{"formula": "MnPt2Zn8", "sg": "Immm", "case": "(0 1 0) surface plane, 3.5 Å film", "xc": "r²SCAN+rVV10", "remark": "not the ground state; doubtful", "near-EF spin polarization [%]": -28.60}
{"formula": "LiO", "sg": "C2/m", "xc": "r²SCANh", "computed electronic band gap [eV]": 4.32, "measured": "LiO (P63/mmc): optical gap = 3.0 eV (powder, 295 K, UV/Vis diffuse reflectance)"}
{"formula": "LiLuSTe", "sg": "P3m1", "case": "(11-20) surface plane, 8.2 Å film", "xc": "AM05", "computed direct gap Eg,dir [eV]": 2.335}
{"formula": "V4Mn3Mo", "sg": "Im-3m", "xc": "DFT (r2SCAN)", "remark": "doubtful", "computed electronic band gap [eV]": 0.00}
{"formula": "Cu4O3", "sg": "I41/amd", "case": "Cr on the Cu site (2-fold site), 1 in 16", "xc": "DFT (r2SCAN)", "density of states within about 0.4 eV of the Fermi energy [states/eV per atom]": 0.230, "near-EF spin polarization [%]": -3.02, "total spin magnetic moment of the cell [Bohr magnetons]": 11.57}
{"formula": "AlAsIn3Sb3", "sg": "P3m1", "case": "neutral In antisite on the Sb site (site 3 of 3), 32-atom cell", "xc": "DFT (LDA)", "density of states within about 0.4 eV of the Fermi energy [states/eV per atom]": 0.173}
{"formula": "perovskite O3RuY", "case": "(1 0 0) surface plane, 5.8 Å film", "xc": "DFT (r2SCAN)", "specific surface energy [J m⁻²]": 1.65}
{"formula": "Ag3C6K2N6Na", "sg": "P-31m", "case": "B on the C site, 1 in 12", "xc": "vdW-DF-cx", "computed maximum gap around the Fermi energy [eV]": 2.391, "computed ε(lowest unoccupied) − ε(highest occupied) [eV]": 0.220}
{"formula": "GePdTi", "sg": "P31m", "case": "Mn on the Ti site, 1 in 9", "xc": "hybrid DFT (HSE06)", "remark": "doubtful: the cell isn't fully relaxed", "substitution energy E_sub [eV]": 0.86}
{"formula": "BiFeO6Pb2", "sg": "C2/m", "case": "(0 1 0) surface plane, 8.5 Å film", "xc": "DFT-PBEsol", "remark": "not the ground state", "magnetic moment [μB/atom]": 0.36}
{"formula": "Al7Cu2NiPt2", "sg": "Cm", "case": "neutral Al antisite on the Cu site (next to 5 Al and 3 Ni), 36-atom cell", "xc": "hybrid DFT (HSE06)", "remark": "doubtful", "density of states within about 0.4 eV of the Fermi energy [states/eV per atom]": 0.355}
{"formula": "BMg3N3", "sg": "P4/mmm", "case": "(1 1 0) surface plane, 4.4 Å film", "xc": "optB88-vdW", "computed electronic band gap [eV]": 0.93}